r²SCAN run on VPt3 [Pm-3m], +2% uniaxial strain along [111], other dimensions held (remark: doubtful) finished: net moment = 0.33 μB/atom; vs experiment: unstrained VPt3 (Pm-3m): saturation moment per atom 0.025 μB (4.2 K, high-field magnetization to 150 kOe)
HSE06 run on Pb5Si3 [Cm], on the lattice of Sn5Si3 finished: theoretical band gap = 0.00 eV
LAK run on ZrNiCuSi2 [I-4m2] (remark: doubtful: it includes the strain energy of another functional's geometry) finished: energy of formation = -0.61 eV/atom
SG4 run on ScZrSi2As2 [P4mm] finished: lowest optical phonon at the zone centre (negative if imaginary) = 86.53 cm⁻¹
vdW-DF3-opt2 run on WO3 [Im-3] finished: volume = 12.9 Å³/atom; vs experiment: WO3 (P21/c): volume 13.22 Å³/atom (diffraction)
PBEsol+D3(BJ)-ATM run on ordered Rb0.5K0.5LiSe [P4mm] finished: energy of formation = -1.27 eV/atom
HISS run on CsCl-type MnPd, ε_biax = -1% in the (110) plane (remark: not the ground state) finished: volume = 15.7 Å³/atom; vs experiment: unstrained MnPd (Pm-3m): volume 15.63 Å³/atom (diffraction)
r²SCAN run on BaCu2S2 [I41/amd], ε_biax = -1% in the (001) plane (remark: without LO-TO splitting) finished: top optical phonon = 392 cm-1
rev-vdW-DF2 run on Sn2PbGeSe8 [P2/m], shear strain of +1.5% between the [100] and [010] directions finished: theoretical band gap = 0.00 eV
r²SCAN run on YScPt4Al2 [P-6m2] finished: density of states within about 0.2 eV of the Fermi level = 0.522 states/eV per atom
r²SCAN run on Al3PSb2 [I-4m2], ε_biax = -1.5% in the (001) plane finished: lattice constant a = 4.140 Å, lattice constant c = 18.07 Å, density = 3.812 g/cm³, mean distance to the nearest neighbour = 2.531 Å, shortest distance from Al to its first shell of neighbours = 2.436 Å, longest distance from Al to its first shell of neighbours = 2.628 Å
PBEsol+DMFT run on HfNbSn [I4/mmm] finished: largest lasting moment of a d shell in the paramagnet = 0.079 μB, largest instantaneous moment of a d shell = 1.721 μB, mass enhancement of the quasiparticles = 1.062